First-principles data

Li2Ba2SrCaSi2N6 (space group C2/c)
functional: DFT-r2SCAN
volume: 15 Å³ per atom

Ti7C4Bi3 (space group Immm)
functional: r2SCAN+rVV10
volume: 16 Å³ per atom

BaPd (space group Fm-3m)
functional: r2SCAN+rVV10
volume: 32 Å³ per atom

Cu₃Ge₂Nb₂O₁₂ (space group P-1, triclinic)
functional: r2SCAN+U
volume: 12 Å³ per atom

YIn₂(BO₃)₃ (space group P-3c1, trigonal)
functional: DFT-HSE06
volume: 11 Å³ per atom

MoCd₇As₁₆ (space group I222, orthorhombic)
functional: r2SCAN+rVV10
volume: 25 Å³ per atom

AlSiSe (space group R-3m)
functional: r2SCAN+rVV10
volume: 23 Å³ per atom

Al2WO6 (space group P-31m)
functional: r2SCAN+U
volume: 9 Å³ per atom

WBTe3 (space group P-3m1)
functional: r2SCAN+D4
volume: 24 Å³ per atom

Sr₅Nb₂O₁₀ (space group C2, monoclinic)
functional: DFT-r2SCAN
volume: 15 Å³ per atom

LiMn₅N₆ (space group C2/m, monoclinic)
functional: DFT-r2SCAN
volume: 9 Å³ per atom

ThTcCoSi₂ (space group I-4m2, tetragonal)
functional: DFT-r2SCAN
volume: 17 Å³ per atom

Tl₄Ti₃O₈ (space group P-3m1, trigonal)
functional: DFT-r2SCAN
volume: 19 Å³ per atom

TiGeF₆ (space group P-1, triclinic)
functional: DFT-r2SCAN
volume: 15 Å³ per atom

Sr₂Pb₂Ti₃O₁₀ (space group Imm2, orthorhombic)
functional: DFT-r2SCAN
volume: 13 Å³ per atom

NiRh₄Ga₃ (space group Pmmm, orthorhombic)
functional: DFT-r2SCAN
volume: 13 Å³ per atom

cubic perovskite rubidium calcium hydride
functional: r2SCAN+rVV10
volume: 18 Å³ per atom
measured: volume 18.80 Å³/atom (diffraction)

Bi₅AlTiSi₅O₂₁ (space group P1, triclinic)
functional: B3LYP
volume: 14 Å³ per atom

Ni₂Si₃P₃ (space group R-3, rhombohedral)
functional: DFT-r2SCAN
volume: 15 Å³ per atom

AuAlF₈ (space group C2/m, monoclinic)
functional: r2SCAN+rVV10
volume: 13 Å³ per atom

Ba₂Zr₇O₁₆ (space group R-3, rhombohedral)
functional: DFT-r2SCAN
volume: 13 Å³ per atom

ZrPt₅Al (space group P4/mmm, tetragonal)
functional: DFT-PBEsol
volume: 16 Å³ per atom

Zr₂Ti₃N₆ (space group P-1, triclinic)
functional: DFT-r2SCAN
volume: 11 Å³ per atom

Na₁₁Nb₄O₁₆ (space group C2/m, monoclinic)
functional: DFT-r2SCAN
volume: 13 Å³ per atom

PtTeO3 (space group P21/m)
functional: vdW-DF-cx
volume: 15 Å³ per atom

NiMnSi₂O₆ (space group P2₁/c, monoclinic)
functional: r2SCAN+U
volume: 11 Å³ per atom

Ni8Si16H (space group Imm2), no spin
functional: DFT-r2SCAN
volume: 13 Å³ per atom

NdHgAsO (space group P4/nmm)
functional: DFT-r2SCAN
volume: 20 Å³ per atom

SrCaSiB₂O₇ (space group Cmm2, orthorhombic)
functional: HSEsol
volume: 10 Å³ per atom

Ti₃O₄ (space group Pmmm, orthorhombic)
functional: r2SCAN+U
volume: 11 Å³ per atom

Ba2CuInO3Te (space group P4/nmm)
functional: DFT-HSE06
volume: 20 Å³ per atom

PbLa₇GaAl₇O₂₄ (space group P1, triclinic)
functional: r2SCANh
volume: 11 Å³ per atom